Computed values

When calcite CaCO3 (space group R-3c) (+0.75% shear strain between [1-100] and [0001]) is calculated with r2SCAN, the avg. NN distance rNN is 1.505 angstrom, the minimum distance from O to its nearest neighbors is 1.291 angstrom and the first-shell O bond distance (max.) is 1.291 angstrom.
When TiAl (space group P-6m2) (+2% biaxial strain in the (0001) plane) is calculated with LAK, the density of states within about 0.2 eV of the Fermi energy is 1.136 states/eV per atom, the ⟨vF⟩ is 3.194 10⁵ m/s, the elastic strain energy is 8.887 meV atom⁻¹ and the average of the two in-plane principal stresses (tension taken as positive) is 4.070 GPa.
When InBAsP (space group Pmn2₁) (-1.6% biaxial strain in the (001) plane) is calculated with PET-OMAD-S+D3(BJ) (machine-learned potential), the elastic strain energy is 4.529 meV atom⁻¹ and the average of the two in-plane principal stresses (tension taken as positive) is -2.517 GPa.
We ran PET-MAD-S 1.6+D3(BJ) (machine-learned potential) on YGa₂N₃ (space group P3̄m1) and found that its modulus of rigidity (Hill average) is 101.6 GPa, its Hill-averaged Young's modulus is 263.3 GPa, its elastic stiffness constant C11 is 392.0 GPa, its elastic stiffness constant C12 is 161.6 GPa, its elastic stiffness constant C13 is 97.94 GPa and its elastic stiffness constant C33 is 439.8 GPa.
When B6N5P (space group Cm) (+1% biaxial strain in the (010) plane) is calculated with LDA, the calculated Eg (direct) is 1.979 eV.
Experimentally, unstrained Ag3AsS3 (C2/c) has a volume of 21.45 Å³/atom (diffraction). When xanthoconite (silver thioarsenite) (-1% uniaxial strain along [001]) is calculated with r2SCAN, the average volume per atom is 21.7 A^3/atom.
In the lab, unstrained LiAlH4 (P21/c) shows a volume of 11.47 Å³/atom (diffraction). We ran PBEsol on LiAlH₄ (lithium aluminium hydride) (space group P4̄3m) (+1.5% biaxial strain in the (110) plane) and found that its average volume per atom is 10.9 A^3/atom.
We ran PBE+U on KLiMn₃O₆ (space group C2) (at 8 GPa) and found that its net magnetization is 0.27 Bohr magnetons per atom.
Measurements on GaN (F-43m) find a band gap of 3.27 eV (zincblende, direct). We ran LDA on zincblende gallium(III) nitride (space group F4̄3m) and found that its calculated Eg (direct) is 1.555 eV.
When Co₃Sn₂ (space group R3̄m) (+4.5% biaxial strain in the (0001) plane) is calculated with PBEsol, the lattice strain perpendicular to the (0001) planes is -2.633 %.
We ran r2SCAN on TaCo₂ (space group Fd3̄m) and found that its density of states within about 0.2 eV of the Fermi energy is 0.811 states/eV per atom, its spin polarization P close to the Fermi level is 17.47 % and its highest spin magnetic moment among all atomic sites is 1.438 Bohr magnetons.
When WHf₂SiO₈ (space group Pm) is calculated with PET-OMat-S (machine-learned potential), the lowest zone-center optical phonon frequency (negative if imaginary) is -167.3 cm⁻¹.